zinc-blende AlP, [001] axis strained uniaxially by -2% | PET-OMAD-S (machine-learned potential) | cell volume per atom 20.3 A^3/atom
α-quartz SiO2 [P3121] | DFT-PBEsol | cell volume per atom 12.9 A^3/atom [experiment: volume = 12.58 Å³/atom (diffraction)]
antifluorite Rb₂S, +2.25% strain along the [001] axis, no transverse cell relaxation | PW91 (remark: doubtful) | hole effective mass (harmonic mean over directions) 2.781 m_e
antifluorite Be₂C, pressurized to 5 GPa | DFT-PBE | calculated lowest direct band-gap energy E_dir 4.205 eV